{"compound": "Ag2Cu3NiSn2", "space_group": "No. 38", "method": "PBEsol", "electronic DOS in a window of about ±0.4 eV centered on the Fermi energy [states/eV per atom]": 0.386}
{"compound": "NiCuSi", "space_group": "No. 216", "system": "Au incorporated on the Cu sublattice, on 1 of 8 sublattice sites", "method": "PBEsol", "unit-cell parameter a [Å]": 5.409, "mean dopant-site bond length (CN = 4) [Å]": 2.423, "relative change in mean atomic volume [%]": 2.201}
{"compound": "AlIn3Ga2As6", "space_group": "No. 1", "method": "HSE06+D3(BJ)", "computed band-gap energy [eV]": 1.08}
{"compound": "GaAlO3", "space_group": "No. 155", "system": "neutral vacancy on the Al sublattice, simulation box of 40 atoms", "method": "r2SCAN", "avg. 1NN radial relaxation around the defect (+ outward, − inward) [Å]": 0.177, "displacement d_max of the most displaced host atom [Å]": 0.252}
{"compound": "Sn3GeSe8", "space_group": "No. 10", "system": "freestanding sheet, 1L nanosheet", "method": "HSE06@PBE", "ionization energy [eV]": 6.34}
{"compound": "SnGe2O6", "space_group": "No. 5", "method": "vdW-DF", "remark": "doubtful", "hole conductivity effective mass (directional harmonic mean) [m_0]": 5.491}
{"compound": "HfSn", "system": "film, in (11-20) orientation,, about 8 Å thick, with rhodium in place of the outermost hafnium", "method": "PBE", "E_vac − E_F [eV]": 4.22}
{"compound": "calcite-type nickel(II) carbonate", "system": "Co incorporated on the Ni sublattice, on 1 of 8 sublattice sites", "method": "PBEsol", "total spin magnetic moment of the cell [μ_B]": 1, "largest single-site spin moment (m_max) [μ_B]": 2.497}
{"compound": "tetragonal lead monoxide", "system": "freestanding sheet, thickness of 2 layers", "method": "HSE06@PBE", "computed minimum direct band gap [eV]": 3.205, "experimental value": "bulk PbO (P4/nmm): smallest direct gap = 2.84 eV (300 K, optical absorption)"}
{"compound": "InGaSe2", "space_group": "No. 160", "system": "freestanding sheet, thickness of 2 layers", "method": "r2SCAN+D3(BJ)", "cleavage energy E_cl [J/m²]": 0.27}
{"compound": "B1 zinc(II) oxide", "system": "(110) facet, 4.5 Å thin film", "method": "PBE", "computed band-gap energy [eV]": 0.00, "experimental value": "bulk ZnO (P63mc): band gap = 3.2 eV (300 K)"}
{"compound": "Fe4Ni", "space_group": "No. 69", "system": "(010) facet, 5.9 Å thin film", "method": "EAM (force field)", "surface energy σ [J/m²]": 1.61}
{"compound": "Hf2SnS3Se3", "space_group": "No. 8", "method": "PET-OMat-S+D3(BJ) (machine-learned potential)", "frequency of the lowest Γ-point optical mode (negative values denote imaginary frequencies) [cm-1]": 40.76}
{"compound": "orthorhombic zinc silicon nitride", "method": "PBE", "average volume per atom [Å³/atom]": 10.6}
{"compound": "Ga2TeSe", "space_group": "No. 160", "system": "freestanding sheet, thickness of 3 layers", "method": "HSE06", "computed minimum direct band gap [eV]": 1.326, "experimental value": "GaTe0.5Se0.5 (alloy, monoclinic, C2/m): band gap = 1.8 eV (nanostructure, photoluminescence)"}
{"compound": "gray tin (elemental tin)", "system": "(311) facet, H-terminated 12.0 Å slab", "method": "PBE+D3", "ionization energy [eV]": 4.78}